r2SCANh predicts that Ge2TeSe (R3m) has a mean atomic volume of 26.1 Å³ per atom.
hybrid DFT (HSE06) predicts that O16Pb2Te7 (C2, no. 5) has a mean atomic volume of 19.2 Å³ per atom.
DFT (r2SCAN) gives B2InIr5Sc2 (P4/mbm, no. 127) a mean atomic volume of 14.0 Å³ per atom.
r2SCAN+U predicts that NiO2Zn (R-3m, no. 166) has a mean atomic volume of 9.4 Å³ per atom.
r2SCAN+rVV10 gives C18H5 (P2/m) a mean atomic volume of 8.7 Å³ per atom.
r2SCAN+rVV10 predicts that cinnabar-type HgSe (P3121) has a mean atomic volume of 26.1 Å³ per atom. In the lab, HgSe (F-43m) shows a volume of 27.98 Å³/atom (diffraction).
rev-vdW-DF2 predicts that GeSe (Cmcm) has a mean atomic volume of 22.7 Å³ per atom. In the lab, GeSe (Pnma) shows a volume of 22.57 Å³/atom (diffraction).
r2SCAN+rVV10 gives As2Be5GeSe4 (P-4m2, no. 115) a mean atomic volume of 17.9 Å³ per atom.
DFT (r2SCAN) predicts that BaLa2S4 (I-42d, no. 122) has a mean atomic volume of 25.7 Å³ per atom.
DFT (r2SCAN) gives Sr2Rh (I4/m) a mean atomic volume of 31.7 Å³ per atom.
r2SCAN+rVV10 predicts that Cd3Cu2I18Mg5 (P321, no. 150) has a mean atomic volume of 33.9 Å³ per atom.
r2SCAN+rVV10 predicts that theta-CuGa2 (P4/mmm) has a mean atomic volume of 15.0 Å³ per atom. Experimentally, it has a volume of 15.59 Å³/atom (diffraction).